lacunar spinel V4GaS8 in F-43m, No. 216, +0.75% biaxial strain in the (001) plane | PET-OMAD-S (machine-learned potential) | volume 16.7 Å³ per atom [measured: unstrained V4GaS8 (F-43m): volume 17.34 Å³/atom (diffraction)]
IrPdNi5 in Imm2 | PET-OMat-S (machine-learned potential) | volume 12.1 Å³ per atom
C3H9ClSi in P21/m, No. 11, at 1 GPa | rVV10 | volume 9.8 Å³ per atom [measured: C3H9ClSi (P21/m) at ambient pressure: volume 11.72 Å³/atom (157 K, diffraction)]
Fe2CoNiB4 in Amm2, No. 38 | DFT (PBEsol) | volume 7.7 Å³ per atom
Bi2Au2Sn in P3m1, No. 156 | DFT (PBEsol) (remark: doubtful: it relaxed to a cell whose proportions differ from the given one's by over 8%) | volume 25.8 Å³ per atom
WRu in Pm-3m, No. 221 | SCAN | volume 14.6 Å³ per atom
NiCuAl2 in P4/mmm, No. 123 | optB88-vdW | volume 12.6 Å³ per atom
C2N2S3 in Pnma | rVV10 (remark: doubtful: it relaxed to a cell whose proportions differ from the given one's by over 8%) | volume 18.7 Å³ per atom [measured: volume 19.37 Å³/atom (diffraction)]
ZrSi3S8 in P-3m1, No. 164 | rVV10 | volume 19.9 Å³ per atom
SnGe2C in P3m1, No. 156 | rev-vdW-DF2 | volume 21.5 Å³ per atom
C7H3F2As in P21/m, No. 11 | r2SCAN+D4 | volume 13.5 Å³ per atom
YOBr in P4/nmm, No. 129 | r2SCAN+D3(BJ) | volume 20.1 Å³ per atom
Zr2CoSi2 in C2/m, +1.5% uniaxial strain along [001] | DFT (PBEsol) | volume 15.7 Å³ per atom
MgCdHg2Se4 in I-42m, No. 121 | SevenNet-0 (machine-learned potential) | volume 29.7 Å³ per atom
SrNiGa2 in Cmcm, No. 63 | SevenNet-l3i5 (machine-learned potential) | volume 21.1 Å³ per atom
Nb4Ga2BC in P312, No. 149 | DFT (r2SCAN) | volume 14.8 Å³ per atom